Simulation summary

Task: estimate the PET-OMat-S (machine-learned potential) result for B2 NiGa (Pm-3m).
Answer: compression modulus 148 GPa

Q: What does PBE+U give for Ba1 Cr1 K1 O3 (Cmce, orthorhombic)?
A: The net spin moment is 0.00 Bohr magnetons per atom.

Q: What does GGA-PBE give for HfFe4Al8 (I4/mmm)?
A: The V/N is 14.0 Å³ per atom.

Q: What does DFT-LDA give for Co4 Fe5 Ni1 (P4/mmm, tetragonal)?
A: The mean density of states in a window of roughly ±0.2 eV centred on E$_F$ is 1.082 states/eV per atom, the spin polarisation in the vicinity of the Fermi level is -68.24 % and the highest spin moment of any atom is 2.636 μB.

Q: What does GGA-PBE give for In8 S4 Se1 Te3 (Cmm2, orthorhombic) (remark: doubtful: it includes the strain energy of another functional's geometry)?
A: The heat of formation is -0.35 eV/atom.

Q: What does MEAM (force field) give for Co4 Mn3 (R$\bar{3}$m, rhombohedral) ((0001) in-plane biaxial strain of -1%)?
A: The V/N is 11.3 Å³ per atom.

Task: estimate the PET-MAD-S 1.6 (machine-learned potential) result for K1 Nb1 O6 Sr1 Zr1 (P4/nmm, tetragonal) ((001) in-plane biaxial strain of +2.25%).
Answer: V/N 14.1 Å³ per atom

Task: estimate the GGA-PBEsol result for SrHF (F-43m) (+0.75% biaxial strain in the (001) plane).
Answer: total (electronic + ionic) dielectric constant 8.3

Q: What does PBE+U give for Cr3 Cu2 O8 Sb1 (R$\bar{3}$m, rhombohedral)?
A: The highest spin moment of any atom is 3.020 μB.

Task: estimate the r2SCAN+rVV10 result for a 2D slab of CeTe$_3$ (cerium tritelluride) (biaxially strained in plane by +1%) (remark: doubtful).
Answer: net spin moment 0.20 Bohr magnetons per atom

Q: What does GGA-PBE give for Au7 Cr16 Sc6 (Fm$\bar{3}$m, cubic)?
A: The heat of formation is 0.18 eV/atom.

Q: What does GGA-PBE give for Ni4 Pt1 Zn5 (C2/m, monoclinic) (uniaxially strained by +1.5% along [100])?
A: The uniaxial stress (tension positive) is 1.595 GPa.

Task: estimate the DFT-LDA result for As1 I1 Mo1 (P$\bar{6}$m2, hexagonal) (P = 1.5 GPa).
Answer: V/N 20.0 Å³ per atom

Task: estimate the LAK result for O8 Ta3 W1 (Pmmm, orthorhombic) (uniaxially strained by -0.8% along [100]).
Answer: mean density of states in a window of roughly ±0.4 eV centred on E$_F$ 0.374 states/eV per atom

Q: What does rigid-ion Morse (force field) give for SnSiO4 (Cmmm) (+2.4% biaxial strain in the (010) plane, other dimensions held)?
A: The lowest optical phonon frequency at Γ (imaginary shown as negative) is -265.0 1/cm.

Q: What does PBE+D3(BJ) give for SnGeSi2O8 (C2)?
A: The heat of formation is -1.98 eV/atom.

Task: estimate the r²SCAN result for Au1 Co1 La1 Nb1 (Amm2, orthorhombic).
Answer: calculated band gap E$_g$ 0.00 eV

Q: What does r²SCAN give for NaCrO$_2$ (sodium chromite) (C2/m, monoclinic)?
A: The V/N is 10.1 Å³ per atom.

Task: estimate the PBE+U result for Mn2 O6 Pt1 (P4$_2$/mnm, tetragonal).
Answer: cell parameter a 4.528 angstrom and lattice parameter c 9.171 angstrom

Task: estimate the rigid-ion Morse (force field) result for ZnSiO3 (C2/m) (+3% uniaxial strain along [010], other dimensions held) (remark: doubtful: it relaxed to a cell whose proportions differ from the given one's by over 8%).
Answer: lowest optical phonon frequency at Γ (imaginary shown as negative) 106.0 1/cm

Q: What does PBE+D3(BJ) give for ordered AlSe$_{0.5}$S$_{0.5}$ (P3m1, trigonal) ((0001) in-plane biaxial strain of +1.6%)?
A: The strain energy E$_s$ is 4.288 meV atom⁻¹ and the mean in-plane normal stress in the tension-positive convention is 1.872 GPa.

Task: estimate the rSCAN result for a 2D slab of InSe (indium monoselenide) (uniaxial strain of +4% parallel to the shortest primitive vector).
Answer: hole conductivity effective mass (directional harmonic mean) 0.657 m0

Q: What does PBE+rVV10L give for Cu1 F4 Sb1 (Cmmm, orthorhombic) (P = 8 GPa) (remark: doubtful)?
A: The mean density of states in a window of roughly ±0.2 eV centred on E$_F$ is 0.485 states/eV per atom.

Q: What does DFT-LDA give for LuNbO$_4$ (lutetium niobate) (Cmmm, orthorhombic) (remark: doubtful: it includes the strain energy of another functional's geometry)?
A: The heat of formation is -3.38 eV/atom.

Task: estimate the DFT-LDA result for Ni2 O4 Pd1 Pt1 (C2/m, monoclinic) (+2.4% (100) biaxial strain, out-of-plane dimension fixed).
Answer: mean density of states in a window of roughly ±0.2 eV centred on E$_F$ 0.692 states/eV per atom and mean in-plane normal stress in the tension-positive convention 9.992 GPa

Q: What does Tersoff (force field) give for ordered Si$_{0.5}$Ge$_{0.5}$ (P2$_1$/m, monoclinic) (+2.4% (001) biaxial strain, out-of-plane dimension fixed) (remark: without LO-TO splitting)?
A: The highest phonon wavenumber at q = 0 (without LO–TO splitting) is 487 1/cm.
In the lab, Si0.5Ge0.5 (diamond-type random alloy, Fd-3m) shows a highest zone-centre phonon of 490 cm⁻¹ (film, 300 K, Raman scattering).

Task: estimate the GGA-PBEsol result for chalcopyrite CuTlSe$_2$ ((001) in-plane biaxial strain of +1.5%).
Answer: V/N 25.4 Å³ per atom
When unstrained CuTlSe2 (I-42d) is measured, the volume is 24.81 Å³/atom (diffraction).

Q: What does r²SCAN give for As4 Mo2 Ta1 W1 (Pmm2, orthorhombic) (in the TaWMo$_2$P$_4$ lattice)?
A: The mean density of states in a window of roughly ±0.2 eV centred on E$_F$ is 0.418 states/eV per atom.

Task: estimate the GGA-PBE result for Sr$_2$GaTaO$_6$ (strontium gallium tantalate) (C2/m, monoclinic).
Answer: density ρ 6.838 g/cm^3, average nearest-neighbor distance 2.116 angstrom, cell parameter a 9.757 angstrom, unit-cell parameter b 5.636 angstrom, lattice parameter c 5.657 angstrom and conventional unit cell angle β 125.4 deg

Q: What does HSE06@PBE give for ordered In$_{0.5}$Al$_{0.5}$N (R$\bar{3}$m, rhombohedral)?
A: The calculated band gap E$_g$ is 3.03 eV.
As measured, In0.5Al0.5N (alloy, wurtzite, P63mc) has an optical gap of 2.56 eV (film, sputtered on sapphire, degenerate n-type 10^20-10^21 cm-3, Burstein-Moss shifted).

Q: What does GGA-PBEsol give for ordered In$_{0.75}$Al$_{0.25}$N (Pm, monoclinic)?
A: The hole conductivity effective mass (directional harmonic mean) is 0.166 m0.

Task: estimate the SevenNet-l3i5 (machine-learned potential) result for C1 N1 Ta1 Zr1 (P4/mmm, tetragonal) (uniaxially strained by +1.6% along [001]).
Answer: V/N 11.9 Å³ per atom